Computed values

hybrid DFT (HSE06) run on rock-salt SrO [Fm-3m] finished: calculated least direct gap = 4.89 eV [experiment: smallest direct gap = 5.79 eV (at X, at an unstated temperature, by optical measurements, on a single crystal)]